When LiC [I41/acd] is calculated with HSE06@PBE, the calculated smallest direct gap is 4.544 eV.

When InAlN2 [P3m1] (+1.5% uniaxial strain along [0001]) is calculated with PBEsol+D3(BJ), the calculated smallest direct gap is 0.787 eV. Measurements on Al0.5In0.5N (alloy, wurtzite, P63mc) find an optical gap of 2.56 eV (film, sputtered on sapphire, degenerate n-type 10^20-10^21 cm-3, Burstein-Moss shifted).

When rhombohedral BaAl2ZrO6 [No. 155] (at 6 GPa) is calculated with DFT (PBEsol), the calculated smallest direct gap is 3.104 eV.

When tetragonal ordered Hf0.25Zr0.75S2 [No. 121] (at 1.5 GPa) is calculated with DFT (PBE), the calculated smallest direct gap is 1.115 eV.

We ran revPBE+D3(BJ) on GaPSe4 [I-4] (-1.2% biaxial strain in the (001) plane) (remark: doubtful: it relaxed to a cell whose proportions differ from the given one's by over 8%) and found that its calculated smallest direct gap is 1.648 eV.

We ran mBJ on orthorhombic GeTiO3 [No. 38] (at 4 GPa) and found that its calculated smallest direct gap is 2.588 eV.

When wolframite-type zinc tungstate is calculated with GLLB-SC, the calculated smallest direct gap is 4.802 eV.

When a freestanding sheet of tin disulfide (SnS2) is calculated with HSE06@PBE, the calculated smallest direct gap is 2.630 eV.

When ZnCdC2O6 [R-3] is calculated with DFT (PBEsol), the calculated smallest direct gap is 4.037 eV.

We ran DFT (PBEsol) on orthorhombic SnPtS4 [No. 74] and found that its calculated smallest direct gap is 0.971 eV.

We ran HSE06@PBE on Cs4SnO4 [P-1] (on the lattice of Rb4SnO4) and found that its calculated smallest direct gap is 4.365 eV.

When WCrS2Se2 [P3m1] (+3.38% shear strain between [11-20] and [0001]) is calculated with HSE03, the calculated smallest direct gap is 0.759 eV.

When tetragonal yttrium niobate (YNbO4) [No. 115] is calculated with GW (G0W0@PBE), the calculated smallest direct gap is 3.114 eV. Experimentally, YNbO4 (C2/c) has a band gap of 4.1 eV.

We ran HSE06@PBE on rhombohedral Li6WO6 [No. 148] and found that its calculated smallest direct gap is 5.143 eV.

We ran PBE0@PBE on tetragonal HfZrGe2O8 [No. 119] (biaxial ε_∥ = -1.5%, (001) plane) and found that its calculated smallest direct gap is 7.029 eV.

We ran HSE06 hybrid DFT on monoclinic BST50 (BaSrTi2O6) [No. 6] (uniaxial strain ∥ [100]: +1.5%) and found that its calculated smallest direct gap is 3.996 eV. As measured, BaSrTi2O6 (alloy, Pm-3m) has a smallest direct gap of 3.96 eV (film, optical transmittance).

We ran DFT (PBE) on rhombohedral MgScGaO4 [No. 160] (uniaxial strain ∥ [0001]: +4.5%) and found that its calculated smallest direct gap is 2.939 eV.

We ran DFT (PBE) on zinc-blende scandium nitride (at 4.5 GPa) and found that its calculated smallest direct gap is 2.431 eV. In the lab, ScN (rock-salt, Fm-3m) at ambient pressure shows a smallest direct gap of 2.1 eV.

We ran LAK on monoclinic LaAgSTe [No. 14] and found that its calculated smallest direct gap is 1.103 eV.

When In3AlP4 [Cm] (on the lattice of Ga3AlP4) is calculated with r2SCAN+D3(BJ), the calculated smallest direct gap is 2.005 eV. In the lab, In3AlP4 (alloy, P63mc) shows a band gap of 2.05 eV (nanostructure, 300 K, cathodoluminescence).

We ran DFT-LDA on cubic zinc indium sulfide (ZnIn2S4) [No. 227] (ε = +1.6% along [111], all other strain components zero) and found that its calculated smallest direct gap is 1.283 eV. In experiments on unstrained ZnIn2S4 (hexagonal, P63mc), the band gap is 2.5 eV (powder, 300 K, UV-Vis diffuse reflectance).

We ran DFT-LDA on orthorhombic Ba2TiSnO6 [No. 38] and found that its calculated smallest direct gap is 2.496 eV.

We ran mBJ on trigonal ordered Cd0.5Zn0.5S [No. 156] (biaxial ε_∥ = -0.5%, (0001) plane) and found that its calculated smallest direct gap is 2.837 eV.

When rutile germanium dioxide [No. 136] (uniaxial strain ∥ [001]: -4.5%) is calculated with GW (G0W0@PBE), the calculated smallest direct gap is 4.024 eV. When unstrained GeO2 (rutile, P42/mnm) is measured, the band gap is 4.68 eV (10 K, optical absorption).